Calculated properties

| compound | space group | functional | calculated band gap [eV] | experiment |
|---|---|---|---|---|
| Ce5NpN6 | C2/m | hybrid DFT (HSE06) | 0.00 | - |
| ScPdAs | Pnma, orthorhombic | hybrid DFT (HSE06) | 0.00 | - |
| Sr2CaWO6 | Pmmn | hybrid DFT (HSE06) | 4.32 | Sr2CaWO6 (double perovskite, P21/c): band gap = 3.51 eV (powder, optical gap quoted from earlier work) |
| TiVZn6 | P-6m2, hexagonal | DFT (r2SCAN) | 0.00 | - |
| FrSH | I4/m, tetragonal | hybrid DFT (HSE06) | 4.32 | - |
| MnRuAs6 | C2/m | hybrid DFT (HSE06) | 0.00 | - |
| HgP2 | C2/m, monoclinic | hybrid DFT (HSE06) | 0.00 | - |
| CuPtO3 | Cmmm, orthorhombic | hybrid DFT (HSE06) | 2.00 | - |
| CsAsTeO6 | P312, trigonal | DFT (r2SCAN) | 3.71 | - |
| NiIrSi | F-43m, cubic | DFT (r2SCAN) | 0.00 | - |
| MgRuSi | P4/nmm | DFT (r2SCAN) | 0.00 | - |
| Cs2LaCuCl6 | Fm-3m, cubic | r2SCAN+rVV10 | 2.50 | - |
| KCd4As3 | R-3m, rhombohedral | hybrid DFT (HSE06) | 0.08 | - |
| Sr6Cu2In | Immm, orthorhombic | DFT (r2SCAN) | 0.00 | - |
| CrBON | Pmc21, orthorhombic | hybrid DFT (HSE06) | 2.18 | - |
| LiHgBi | F-43m, cubic | hybrid DFT (HSE06) | 0.00 | - |
| GeB2O5 | P1, triclinic | hybrid DFT (HSE06) | 6.79 | - |
| MnRhPtGa | Pmmm | DFT (r2SCAN) | 0.00 | - |
| AcRhTeO6 | P312, trigonal | DFT (r2SCAN) | 2.45 | - |
| SrMg4Sn2 | P42/mnm, tetragonal | DFT (r2SCAN) | 0.00 | - |
| Y2InO4Br | Cmcm, orthorhombic | hybrid DFT (HSE06) | 4.72 | - |
| BiInS3 | Pnma, orthorhombic | hybrid DFT (HSE06) | 2.17 | BiInS3 (Pnma): band gap = 1.3 eV (film, 500 nm, optical absorption) |
| Zn2Ga2O5 | R3m | GW (G0W0 from r2SCAN) | 3.55 | - |
| LaFeAl5 | P4/mmm | DFT (r2SCAN) | 0.00 | - |